Computed values

InAl2N3 in No. 156, +3% uniaxial strain along [0001]; DFT-PBEsol; calculated minimum direct band gap 0.863 eV
K2SnTeO6 in No. 146; hybrid DFT (HSE06); calculated minimum direct band gap 4.510 eV
B7N5P2 in No. 119; hybrid DFT (HSE06); calculated minimum direct band gap 2.007 eV
Ga2Al2PAs3 in No. 25; HISS; calculated minimum direct band gap 2.381 eV
CuCdAlS3 in Cm, -1% biaxial strain in the (001) plane; revTPSS; calculated minimum direct band gap 0.817 eV
GeS2 in I-42d, +2.4% biaxial strain in the (110) plane; MGGAC; calculated minimum direct band gap 3.679 eV
RhAsSe in P213, +1.5% biaxial strain in the (111) plane; DFT (LDA); calculated minimum direct band gap 1.186 eV
KCdIrH6 in No. 216; DFT (r2SCAN); calculated minimum direct band gap 3.752 eV
MgHgSe2 in No. 122; DD-r2SCANH; calculated minimum direct band gap 2.000 eV
Na2CdCl4 in Cmmm; HISS+SOC; calculated minimum direct band gap 6.052 eV
alpha-NO2; HSE06+D3(BJ); calculated minimum direct band gap 4.680 eV
GaAl2N3 in No. 71, -1.6% uniaxial strain along [010]; GLLB-SC; calculated minimum direct band gap 4.931 eV [experiment: GaAl2N3 (alloy, P63mc): band gap = 4.87 eV (film, optical transmittance and reflectance)]
Pb3ZnSTe2Se in No. 6, +2.4% uniaxial strain along [001], other dimensions held; AM05; calculated minimum direct band gap 0.917 eV
YHBr2 in No. 194, -1.2% biaxial strain in the (0001) plane; rVV10; calculated minimum direct band gap 3.599 eV
CaLi4P2 in No. 166; hybrid DFT (HSE06); calculated minimum direct band gap 2.800 eV; hole effective mass (harmonic mean over directions) 0.410 m0
HfTi2SiO8 in No. 35; hybrid DFT (HSE06); calculated minimum direct band gap 3.410 eV